AlV2O4 [Cm] | r2SCAN+U | maximum local magnetic moment: 1.84 μB | Js: 0.00 T | energy gain of the FM state over the most stable alternative spin configuration: -196 meV per magnetic atom
MnVF7 [#12] | r2SCAN+U (remark: the magnetic order is undecided) | maximum local magnetic moment: 3.29 μB | Js: 0.28 T | energy gain of the FM state over the most stable alternative spin configuration: 0.0 meV per magnetic atom
cubic FeGe | r2SCAN | maximum local magnetic moment: 2.26 μB | Js: 0.00 T | unsigned degree of spin polarisation at EF: 0.00 % | energy gain of the FM state over the most stable alternative spin configuration: -16 meV per magnetic atom; vs lab value: ordered moment = 1 μB (cubic B20, for Fe, quoted from earlier work), saturation moment per atom = 0.5 μB (cubic B20)
CoHfSnO6 [Pna21] | r2SCAN+U+rVV10 | maximum local magnetic moment: 0.91 μB | Js: 0.00 T | energy gain of the FM state over the most stable alternative spin configuration: -6 meV per magnetic atom
TiIrO4 [#65] | r2SCAN (remark: the magnetic order is undecided) | maximum local magnetic moment: 0.19 μB | Js: 0.01 T | unsigned degree of spin polarisation at EF: 0.00 % | energy gain of the FM state over the most stable alternative spin configuration: -2 meV per magnetic atom
CsKCoH3 [#12] | r2SCAN | maximum local magnetic moment: 1.47 μB | Js: 0.00 T | unsigned degree of spin polarisation at EF: 0.00 % | energy gain of the FM state over the most stable alternative spin configuration: -54 meV per magnetic atom
Nb3CrFe2C [Fd-3m] | r2SCAN | maximum local magnetic moment: 2.56 μB | Js: 0.50 T | unsigned degree of spin polarisation at EF: 59 % | energy gain of the FM state over the most stable alternative spin configuration: 50 meV per magnetic atom
VWO4 [#65] | r2SCAN+U | maximum local magnetic moment: 1.55 μB | Js: 0.53 T | energy gain of the FM state over the most stable alternative spin configuration: 10 meV per magnetic atom
Co2MnO5(OH) [#8] | r2SCAN (remark: the magnetic order is undecided) | maximum local magnetic moment: 2.46 μB | Js: 0.28 T | energy gain of the FM state over the most stable alternative spin configuration: 1 meV per magnetic atom
MnAuF3 [#1] | r2SCAN+U (remark: the magnetic order is undecided) | maximum local magnetic moment: 4.19 μB | Js: 0.05 T | unsigned degree of spin polarisation at EF: 1 % | energy gain of the FM state over the most stable alternative spin configuration: -1 meV per magnetic atom
Gd3O4 [Pmn21] | r2SCAN | maximum local magnetic moment: 6.90 μB | Js: 0.00 T | energy gain of the FM state over the most stable alternative spin configuration: -16 meV per magnetic atom
CuGa3O6 [#206] | r2SCAN | maximum local magnetic moment: 1.01 μB | Js: 0.00 T | energy gain of the FM state over the most stable alternative spin configuration: -34 meV per magnetic atom
CuFeHf2O6 [#162] | r2SCAN+U (remark: the magnetic order is undecided) | maximum local magnetic moment: 3.90 μB | Js: 0.45 T | energy gain of the FM state over the most stable alternative spin configuration: 1 meV per magnetic atom
BaVAg6 [#12] | r2SCAN | maximum local magnetic moment: 1.90 μB | Js: 0.00 T | unsigned degree of spin polarisation at EF: 0.00 %
GeSbBr8 [#2] | r2SCAN+rVV10 | maximum local magnetic moment: 0.16 μB | Js: 0.00 T
CoRu2 [#164] | r2SCAN | maximum local magnetic moment: 1.93 μB | Js: 0.00 T | unsigned degree of spin polarisation at EF: 0.00 % | energy gain of the FM state over the most stable alternative spin configuration: -9 meV per magnetic atom
MnFeO2(OH) [#164] | r2SCAN+U+rVV10 | maximum local magnetic moment: 4.14 μB | Js: 0.00 T | energy gain of the FM state over the most stable alternative spin configuration: -177 meV per magnetic atom
V3MoC4 [#194] | r2SCAN (remark: the magnetic order is undecided) | maximum local magnetic moment: 0.19 μB | Js: 0.06 T | unsigned degree of spin polarisation at EF: 42 % | energy gain of the FM state over the most stable alternative spin configuration: 1.1 meV per magnetic atom
LaMg2MnP3 [P63/mmc] | r2SCAN+rVV10 | maximum local magnetic moment: 4.07 μB | Js: 0.00 T | energy gain of the FM state over the most stable alternative spin configuration: -98.4 meV per magnetic atom
Ca3LaMn2Ge2O12 [#2] | r2SCAN | maximum local magnetic moment: 3.24 μB | Js: 0.38 T | unsigned degree of spin polarisation at EF: 100 % | energy gain of the FM state over the most stable alternative spin configuration: 5 meV per magnetic atom
MnFe4N5 [#119] | r2SCAN | maximum local magnetic moment: 3.17 μB | Js: 0.00 T | unsigned degree of spin polarisation at EF: 0.00 % | energy gain of the FM state over the most stable alternative spin configuration: -243 meV per magnetic atom
SrMnO2(SO4) [P-1] | r2SCAN+U (remark: the magnetic order is undecided) | maximum local magnetic moment: 2.75 μB | Js: 0.29 T | unsigned degree of spin polarisation at EF: 98 % | energy gain of the FM state over the most stable alternative spin configuration: 0.0 meV per magnetic atom
Cu3Pd(P2O7)2 [#1] | r2SCAN+rVV10 (remark: the magnetic order is undecided) | maximum local magnetic moment: 0.73 μB | Js: 0.05 T | energy gain of the FM state over the most stable alternative spin configuration: -16 meV per magnetic atom
Sr2RuO5 [C2/m] | r2SCAN | maximum local magnetic moment: 0.95 μB | Js: 0.00 T | unsigned degree of spin polarisation at EF: 0.00 % | energy gain of the FM state over the most stable alternative spin configuration: -27 meV per magnetic atom